DFT results

r2SCAN0 run on Cs₂AgVS₄ (cesium silver vanadium sulfide) (#70) finished: lattice constant a = 5.888 Å, b lattice parameter = 14.111 Å, lattice parameter c = 24.394 Å; vs observed: a = 5.846, b = 13.943, c = 24.241 Å (on the paper's own axes)
revPBE+D3 run on zinc-blende GaP finished: lattice constant a = 5.420 Å; vs observed: a = 5.449 Å (zincblende)
r2SCAN+D4 run on CaCu5-type LaNi₅ finished: lattice constant a = 4.943 Å, lattice parameter c = 3.928 Å; vs observed: a = 5.017, c = 3.977 Å (CaCu5 type, 298 K)
optB86b-vdW run on InTe (Fm-3m) finished: lattice constant a = 6.229 Å; vs observed: a = 6.18 Å (cubic rocksalt, 300 K, powder X-ray diffraction)
LDA run on EuMg₂Sb₂ (europium magnesium antimonide) (#164) finished: lattice constant a = 4.615 Å, lattice parameter c = 7.398 Å; vs observed: a = 4.686, c = 7.723 Å (trigonal CaAl2Si2-type, 300 K, powder XRD)
LDA run on natrotantite (Na₂Ta₄O₁₁) finished: lattice constant a = 6.142 Å, lattice parameter c = 36.503 Å; vs observed: a = 6.208, c = 36.659 Å (hexagonal)
LDA run on cotunnite (PbCl₂) (#62) finished: lattice constant a = 7.403 Å, b lattice parameter = 4.412 Å, lattice parameter c = 8.898 Å; vs observed: a = 7.608, b = 4.525, c = 9.03 Å (on the paper's own axes)
revPBE+D3 run on CsOs2O6 (Fd-3m) finished: lattice constant a = 10.222 Å; vs observed: a = 10.148 Å (beta-pyrochlore, cubic, 300 K, powder XRD)
rVV10 run on weissbergite (TlSbS2) (P-1) finished: lattice constant a = 6.188 Å, b lattice parameter = 6.677 Å, lattice parameter c = 11.957 Å, unit-cell parameter α = 104.85 deg, unit-cell angle β = 96.27 deg, interaxial angle gamma = 107.02 deg; vs observed: a = 6.123, b = 6.293, c = 11.838 Å (on the paper's own axes)
AM05 run on Li2BeF4 (R-3) finished: lattice constant a = 13.428 Å, lattice parameter c = 8.979 Å; vs observed: a = 13.29, c = 8.91 Å (diffraction)
r2SCAN-L run on Ba₃Zr₂S₇ (barium zirconium sulfide) (#136) finished: lattice constant a = 7.115 Å, lattice parameter c = 25.353 Å; vs observed: a = 7.071, c = 25.418 Å (n=2 Ruddlesden-Popper, tetragonal, single crystal, 100 K, single-crystal X-ray diffraction)
HSEsol run on C15 LuIr₂ finished: lattice constant a = 7.403 Å; vs observed: a = 7.443 Å (C15)